Simulation summary

W2SiC [P4/mmm], on the lattice of Ta2SiC / DFT-PBE (remark: without LO-TO splitting) / highest phonon wavenumber at q = 0 (without LO–TO splitting): 429 cm^-1
Ge2Sc2Te5 [P-3m1], +2.4% biaxial strain parallel to (0001), zero out-of-plane strain / rVV10 (remark: without LO-TO splitting) / highest phonon wavenumber at q = 0 (without LO–TO splitting): 213 cm^-1
rutile SnO2 [P42/mnm], uniaxial strain ∥ [001]: -1.5% / DFT (LDA) (remark: without LO-TO splitting) / highest phonon wavenumber at q = 0 (without LO–TO splitting): 748 cm^-1; vs lab value: unstrained SnO2 (rutile, P42/mnm): highest zone-centre phonon = 782 cm⁻¹ (single crystal, B2g)
AuPd [R-3m], +0.8% (0001) biaxial strain / DFT-PBEsol (remark: without LO-TO splitting) / highest phonon wavenumber at q = 0 (without LO–TO splitting): 201 cm^-1
SiGe7 [Amm2], +2% uniaxial strain along [010], other dimensions held / DFT-PBE (remark: without LO-TO splitting) / highest phonon wavenumber at q = 0 (without LO–TO splitting): 362 cm^-1
ZnCdAsI [R3m] / PBE+D3(BJ) (remark: without LO-TO splitting) / highest phonon wavenumber at q = 0 (without LO–TO splitting): 257 cm^-1
BiBa2SbO6 [R-3], +1.6% (10-10) biaxial strain / MACE-MPA-0 (machine-learned potential) (remark: without LO-TO splitting) / highest phonon wavenumber at q = 0 (without LO–TO splitting): 647 cm^-1
LiNaO [P4/nmm], -2.4% biaxial strain in the (001) plane, other dimensions held / DFT-PBEsol (remark: without LO-TO splitting) / highest phonon wavenumber at q = 0 (without LO–TO splitting): 616 cm^-1
GaBP2 [P-4m2] / PET-OMat-S (machine-learned potential) (remark: without LO-TO splitting) / highest phonon wavenumber at q = 0 (without LO–TO splitting): 661 cm^-1
t-Te, -1.5% (11-20) biaxial strain / PBE+D3(BJ) (remark: without LO-TO splitting) / highest phonon wavenumber at q = 0 (without LO–TO splitting): 131 cm^-1; vs lab value: unstrained Te (P3221): highest zone-centre phonon = 141 cm⁻¹ (Raman at room temperature)
CGe2Si7 [R3m] / PET-OMat-S (machine-learned potential) (remark: without LO-TO splitting) / highest phonon wavenumber at q = 0 (without LO–TO splitting): 730 cm^-1
CuInSe2 [P-4m2], +1% biaxial strain in the (001) plane / DFT-PBEsol (remark: without LO-TO splitting) / highest phonon wavenumber at q = 0 (without LO–TO splitting): 203 cm^-1; vs lab value: unstrained CuInSe2 (I-42d): highest zone-centre phonon = 212 cm⁻¹ (unpolarised far-infrared reflectivity)
Ta2CdO6 [P42/mnm] / SevenNet-l3i5 (machine-learned potential) (remark: without LO-TO splitting) / highest phonon wavenumber at q = 0 (without LO–TO splitting): 844 cm^-1
In2GeSiO7 [Cm] / SevenNet-0 (machine-learned potential) (remark: without LO-TO splitting) / highest phonon wavenumber at q = 0 (without LO–TO splitting): 1033 cm^-1
ReNb [Cmmm] / DFT-PBE (remark: without LO-TO splitting) / highest phonon wavenumber at q = 0 (without LO–TO splitting): 234 cm^-1
zinc-blende AlSb, uniaxial strain ∥ [110]: -2.4% / DFT-r2SCAN (remark: without LO-TO splitting) / highest phonon wavenumber at q = 0 (without LO–TO splitting): 320 cm^-1; vs lab value: unstrained AlSb (F-43m): highest zone-centre phonon = 319 cm⁻¹ (infrared reststrahlen reflectivity)